HSE06 predicts that Mg$_{3}$Nb$_{2}$O$_{8}$ (C2/m) has a computed VBM–CBM gap of 5.93 eV.

DD-r2SCANH with spin-orbit coupling predicts that GeB$_{4}$O$_{8}$ (C2) has a computed VBM–CBM gap of 9.88 eV.

HSE06 gives ErBO$_{3}$ (P$\bar{1}$) (remark: 4f levels left out) a computed VBM–CBM gap of 6.94 eV.

HSE06 gives MgAl$_{3}$(NO$_{2}$)F$_{12}$ (R$\bar{3}$m) a computed VBM–CBM gap of 5.55 eV.

HSE06 gives YAgTe$_{2}$ (R3m) a computed VBM–CBM gap of 1.34 eV.

HSE06 predicts that YZrSi$_{2}$O$_{3}$N$_{3}$ (Cc) has a computed VBM–CBM gap of 4.24 eV.

r²SCAN predicts that Li13Cr3Mn2Si10HF10 (P4/mmm) has a computed VBM–CBM gap of 0.19 eV.

DD-RSH-CAM with spin-orbit coupling gives CuCdBS$_{3}$ (Cc) a computed VBM–CBM gap of 2.61 eV.

r²SCAN predicts that CuTiO$_{3}$ (P$\bar{1}$) has a computed VBM–CBM gap of 1.19 eV.

HSE06 predicts that ordered Zr$_{0.5}$Ti$_{0.5}$N (P6$_{3}$/mmc) has a computed VBM–CBM gap of 0.00 eV.

HSE06 predicts that ScAl(BO$_{3}$)$_{2}$ (R$\bar{3}$) has a computed VBM–CBM gap of 6.44 eV.

evGW0 gives TlScSe$_{2}$ (R$\bar{3}$m) a computed VBM–CBM gap of 1.54 eV.

GW (G0W0 from r2SCAN) predicts that RbInS$_{2}$ (C2/c) has a computed VBM–CBM gap of 3.95 eV.

an optimally tuned hybrid gives BN (P6$_{3}$/mmc) a computed VBM–CBM gap of 6.24 eV. When it is measured, the band gap is 6.0 eV (hexagonal, direct).

HSE06 predicts that Ca$_{2}$C (Fm$\bar{3}$m) has a computed VBM–CBM gap of 0.83 eV.

HSE06 predicts that Be2W3O8 (P63mc) has a computed VBM–CBM gap of 2.72 eV.

HSE06 predicts that DyBiO$_{4}$ (I4$_{1}$/a) (remark: 4f levels left out) has a computed VBM–CBM gap of 2.66 eV.

HSE06+D3 gives SbSiTe₃ (P3̄1m) a computed VBM–CBM gap of 0.51 eV. When SbSiTe3 (R-3) is measured, the band gap is 0.6 eV (powder, optical absorption edge).

r²SCAN predicts that Li$_{5}$C$_{16}$F$_{3}$ (P321) has a computed VBM–CBM gap of 0.00 eV.

r2SCAN+rVV10 gives CuAu3Ga3AlTe8 (P-4) a computed VBM–CBM gap of 0.32 eV.

HSE06 gives SrNb2Se4 (Pbcm) a computed VBM–CBM gap of 1.07 eV.

HSE06 gives BC20BrF14 (P-1) a computed VBM–CBM gap of 2.70 eV.

r²SCAN gives Li$_{8}$NiPd$_{3}$Si$_{4}$ (P$\bar{4}$3m) a computed VBM–CBM gap of 0.00 eV.

HSE06 predicts that ZnBe$_{2}$V$_{2}$O$_{8}$ (P$\bar{3}$) has a computed VBM–CBM gap of 4.81 eV.

HSE06 gives Cs$_{6}$Ta$_{5}$ReOCl$_{4}$F$_{30}$ (P1) a computed VBM–CBM gap of 2.92 eV.

HSE06 gives ZrSn$_{3}$O$_{8}$ (P2/m) a computed VBM–CBM gap of 3.39 eV.

r2SCAN+U gives Cu2O(SeO3) (P213) a computed VBM–CBM gap of 2.11 eV. Measurements on Cu2O(SeO3) (P213) find an optical gap of 2.5 eV (roughly, the onset of charge-transfer excitations, at 15 K, by spectroscopic ellipsometry, on a single crystal).

HSE06 gives KCuO (Cmcm) a computed VBM–CBM gap of 2.39 eV.

HSE06 predicts that Tl$_{2}$O (P$\bar{3}$m1) has a computed VBM–CBM gap of 1.01 eV.

HSE06 gives BiScO3 (R-3) a computed VBM–CBM gap of 3.17 eV.

HSE06+D3 predicts that GeSe$_{2}$ (I4$_{1}$/a) has a computed VBM–CBM gap of 2.45 eV. In the lab, GeSe2 (amorphous) shows an optical gap of 2.2 eV (optical absorption).

HSE06 predicts that Mg2HgS3 (Fdd2) has a computed VBM–CBM gap of 2.75 eV.